compound  space group  case  expt.  functional  remark  result
Nb2Si(100) surface  I4/mcm  12.3 Å film  -  LDA  -  work function Φ 4.0 eV
CaZnSn  Pnma  (001) surface, 15.9 Å film  -  r2SCAN+SOC  doubtful: it includes the strain energy of another functional's geometry  specific surface energy 0.9 J/m^2
ScHfZr6  Amm2  vanadium-for-Hf substitution, 1 in 4  -  v2-sregTM  -  DOS within ~0.4 eV of E_F 1.041 states/eV per atom
SrRhO6I  P312  -  -  r²SCAN  -  theoretical band gap 2.1 eV
MgZr3Co2(101) surface  P4/mmm  5.9 Å film  -  EAM (force field)  -  specific surface energy 1.8 J/m^2
Cs2AgF5  P4/mmm  neutral vacancy on the F sublattice (VF) (5-fold site), 32-atom cell, from the pure elements  -  SevenNet-l3i5 (machine-learned potential)  doubtful: it relaxed to a cell whose proportions differ from the given one's by over 8%  formation energy 1.4 eV
Sr6NiPt  P312  -  -  SevenNet-l3i5 (machine-learned potential)  -  K_0 15 GPa
Ba2LaTaO6  R-3  Ir-for-Ta substitution (IrTa), 1 in 4  -  AM05  -  net spin magnetic moment per cell 1.998 μ_B; max. atomic spin moment m_s 1.117 μ_B
La2AsTe  R-3m  (11-20) surface, 11.0 Å film  -  HSE06  doubtful: it includes the strain energy of another functional's geometry  specific surface energy 1.0 J/m^2
ThFe2Ge2(101) surface  I4/mmm  3.8 Å film  -  HSE03  -  theoretical band gap 0.0 eV
Sr2Sb2O7  Imma  neutral Sb vacancy (site 1 of 2), 44-atom cell, from the pure elements  -  vdW-DF-C09  doubtful: it includes the strain energy of another functional's geometry  formation energy 13.1 eV
LaY2IrO7  Cmcm  -  -  SevenNet-0 (machine-learned potential)  -  K_0 138 GPa
CsBr  -  (10-10) film, about 13 Å thick, with Rb for the outermost Cs  -  r²SCAN  -  VBM depth below vacuum 5.4 eV
MgLa2Ni3Sb4  P-4m2  neutral vacancy on the Ni sublattice (VNi) (5-fold site), 30-atom cell, from the pure elements  -  r²SCAN  -  formation energy 0.3 eV
BaMgAu2Zn  I-4m2  -  -  PET-OMAD-S (machine-learned potential)  -  lowest optical-branch frequency at the BZ center (negative for an imaginary mode) 65.79 1/cm
MgZrSe2  P63/mmc  (10-10) surface, 9.6 Å film  -  r²SCAN  -  mean distance to the closest neighbouring atom 2.673 angstrom; film thickness (nucleus to nucleus) 8.763 angstrom; shortest interatomic contact 2.613 angstrom
IrPtGe4  -  (110) film, about 8 Å thick, with Pd for the outermost Ir  -  HSEsol  -  work function Φ 4.9 eV
Sc5MoN6  C2/m  -  -  vdW-DF3-opt1  -  DOS within ~0.4 eV of E_F 0.376 states/eV per atom
NbVW2  F-43m  Fe-for-W substitution (Fe_W) (next to 4 V and 4 W), 25% Fe  -  r²SCAN  -  DOS within ~0.4 eV of E_F 0.618 states/eV per atom
NaCN4H3O  Pmma  sheet, 1 layer  -  r2SCAN+D3(BJ)  -  VBM depth below vacuum 6.7 eV
Y2PTe  P63/mmc  -  -  PET-OMat-S (machine-learned potential)  -  C44 58.72 GPa; Poisson's ratio (Voigt–Reuss–Hill average) 0.237; aggregate compressional wave velocity V_P 4.939 km/s; speed of sound (shear waves, polycrystal) 2.901 km/s; Debye temperature (elastic) 323.5 K
Ni5Cu7  Pmm2  -  -  r2SCAN+rVV10  -  DOS within ~0.4 eV of E_F 0.772 states/eV per atom; electron spin polarization in an energy window around E_F -47.69 %; max. atomic spin moment m_s 0.660 μ_B
Mg3H4Si2O9  P31m  -  volume 9.89 Å³/atom (diffraction)  r2SCAN+rVV10  -  average volume per atom 10 Å^3/atom
TiV3  Cmcm  (001) surface, 10.5 Å film  -  r²SCAN  -  mean distance to the closest neighbouring atom 2.453 angstrom; film thickness (nucleus to nucleus) 8.475 angstrom; shortest interatomic contact 2.357 angstrom